Zn3WN4 (space group Pmn21) by HSE06 with spin-orbit coupling => fraction of the CBM spin texture along a single axis (HSE06) 84 %, HSE06 spin-splitting energy ΔE at the CBM 0.000 meV, energy gap E_g from the HSE06 hybrid functional with spin–orbit interaction 3.87 eV, VB-edge spin splitting Δ_v from HSE06 0.000 meV, linear-in-k spin-splitting parameter of the valence band edge from HSE06 0.04 eV Å, coefficient of the k-linear term in the conduction-band-edge spin splitting calculated with HSE06 0.07 eV Å; vs expt.: band gap 4.0 eV (powder, diffuse reflectance)
As3Ga5Te3 (space group No. 25) by HSE06 with spin-orbit coupling => fraction of the CBM spin texture along a single axis (HSE06) 93 %, HSE06 spin-splitting energy ΔE at the CBM 35 meV, energy gap E_g from the HSE06 hybrid functional with spin–orbit interaction 0.23 eV, fraction of the valence-band-edge spin texture along a single axis (HSE06) 88 %, VB-edge spin splitting Δ_v from HSE06 55 meV, linear-in-k spin-splitting parameter of the valence band edge from HSE06 1.73 eV Å
SnP2Se6 (space group R3) by HSE06 with spin-orbit coupling => fraction of the CBM spin texture along a single axis (HSE06) 43 %, HSE06 spin-splitting energy ΔE at the CBM 0.000 meV, energy gap E_g from the HSE06 hybrid functional with spin–orbit interaction 1.17 eV, VB-edge spin splitting Δ_v from HSE06 31 meV, coefficient of the k-linear term in the conduction-band-edge spin splitting calculated with HSE06 0.24 eV Å, overall single-axis fraction of the CBM spin texture (HSE06) 43 %
Br3SbZn3 (space group No. 6) by HSE06 with spin-orbit coupling => fraction of the CBM spin texture along a single axis (HSE06) 90 %, HSE06 spin-splitting energy ΔE at the CBM 3 meV, energy gap E_g from the HSE06 hybrid functional with spin–orbit interaction 1.53 eV, fraction of the valence-band-edge spin texture along a single axis (HSE06) 99 %, VB-edge spin splitting Δ_v from HSE06 5 meV, linear-in-k spin-splitting parameter of the valence band edge from HSE06 0.42 eV Å